formula & symmetry & system & observed & method & remark & result \\
\hline
orthorhombic PbH$_4$ & #63 & - & - & RPBE & doubtful: it includes the strain energy of another functional's geometry & energy of formation 0.25 eV/atom \\
TiVC2 & R-3m & - & - & PBE & - & density 5.338 g/cm³; mean distance to the nearest neighbour 2.115 Å; lattice constant a 3.001 Å; lattice constant c 29.39 Å; mean distance from the V site to its 6 nearest neighbours 2.097 Å \\
tetragonal ordered Na$_{0.5}$Li$_{0.5}$BO$_2$ & #82 & - & - & PET-MAD-S 1.6 (machine-learned potential) & - & volume 7.9 Å³/atom \\
HfS2 & - & sheet, +3% uniaxial strain in its plane, at right angles to a shortest lattice vector & - & PBE & - & electron affinity 5.02 eV \\
tetragonal Sr$_2$AsF & #123 & -3% (001) biaxial strain, out-of-plane dimension fixed & - & PBEsol & doubtful & energy relative to the unstrained cell 24.02 meV/atom \\
cubic Mg$_3$Ag$_2$Se$_4$ & #215 & - & - & PET-OMat-S (machine-learned potential) & - & energy of formation -0.81 eV/atom \\
TiSnS$_2$Se$_2$ & - & ultrathin sheet & - & PET-OMat-S (machine-learned potential) & - & energy of formation -0.72 eV/atom \\
Nb2CN & R-3m & +1.6% uniaxial strain along [0001] & - & PET-MAD-S 1.6 (machine-learned potential) & without LO-TO splitting & top optical phonon 606 cm-1 \\
orthorhombic lithium indium telluride & #74 & - & - & PBEsol & - & shear modulus (Hill average) 15.31 GPa; Young's modulus (Hill average) 40.72 GPa; energy relative to the R-3m order 18.80 meV/atom; Poisson's ratio (Hill average) 0.330; longitudinal speed of sound in a polycrystal 3.174 km/s; transverse speed of sound in a polycrystal 1.601 km/s \\
rhombohedral bismuth nickelate & #161 & (0001) in-plane biaxial strain of -0.8% & - & revPBE & - & density of states within about 0.2 eV of the Fermi level 0.527 states/eV per atom; energy relative to the unstrained cell 1.177 meV/atom; mean in-plane stress, positive in tension -2.116 GPa \\
Ru4Ge3Si & R3 & - & - & PBE & - & lattice constant a 6.892 Å; lattice constant c 8.333 Å; density 9.450 g/cm³; mean distance to the nearest neighbour 2.444 Å \\
Ba2RuSnO6 & P4/mmm, No. 123 & under uniaxial strain of -1% in the [100] direction & - & revTPSS & - & density of states within about 0.2 eV of the Fermi level 0.258 states/eV per atom; spin polarisation near the Fermi level -76.49 %; largest spin moment on one atom 1.456 μB \\
cubic AlScO$_3$ & #221 & - & AlScO3 (Pnma): volume 9.30 Å³/atom (diffraction) & LDA & - & volume 9.2 Å³/atom \\
Cu2GaAlO4 & P-3m1 & - & - & SevenNet-0+D3(BJ) (machine-learned potential) & - & elastic constant C44 21.58 GPa \\
monoclinic Cd$_3$HgZn$_2$S$_6$ & #8 & - & - & r2SCAN & - & mean electron mass 0.15 m_e \\
orthorhombic ordered Sn$_{0.25}$Ge$_{0.5}$Si$_{0.25}$O$_2$ & #65 & uniaxial strain ε = -0.5% along [100] & - & PBEsol & - & static permittivity 14.6 \\
Zn2SnPCl3 & #123 & - & - & PBEsol & - & density of states within about 0.2 eV of the Fermi level 0.168 states/eV per atom \\
niccolite (nickel arsenide) & - & - & - & LDA & - & density of states within about 0.2 eV of the Fermi level 0.555 states/eV per atom; mean Fermi velocity 5.777 10⁵ m/s \\
tetragonal InGa$_2$PBi$_2$ & #119 & (001) in-plane biaxial strain of -3% & - & PBEsol & - & lattice constant a 4.191 Å; lattice constant c 19.45 Å; density 6.835 g/cm³; mean distance to the nearest neighbour 2.593 Å; shortest distance from P to its first shell of neighbours 2.447 Å; longest distance from P to its first shell of neighbours 2.447 Å \\
orthorhombic RuCo$_2$PtAl$_4$ & #65 & - & - & PBEsol & - & lattice constant a 5.782 Å; lattice constant b 11.51 Å; lattice constant c 2.997 Å; density 8.694 g/cm³; mean distance to the nearest neighbour 2.509 Å; shortest distance from Ru to its first shell of neighbours 2.547 Å \\
WMoSe4 & P-6m2 & +0.8% biaxial strain in the (0001) plane & - & PBE+D3(BJ) & doubtful & static permittivity 14.1 \\
GeSi2O6 & C222 & +3% uniaxial strain along [001], other dimensions held & - & PBEsol & - & mean distance to the nearest neighbour 1.641 Å; shortest distance from O to its first shell of neighbours 1.627 Å; longest distance from O to its first shell of neighbours 1.742 Å \\
rhombohedral ordered In$_{0.25}$Al$_{0.75}$As & #160 & (0001) in-plane biaxial strain of +0.8% & - & PBE & - & strain normal to the (0001) plane -0.397 % \\
monoclinic Sc$_3$Ga$_2$AlN$_6$ & #8 & - & - & PBE & - & lowest optical phonon at the zone centre (negative if imaginary) 112.3 cm⁻¹; mean electronic relative permittivity 6.343; long-wavelength refractive index (mean over directions) 2.519 \\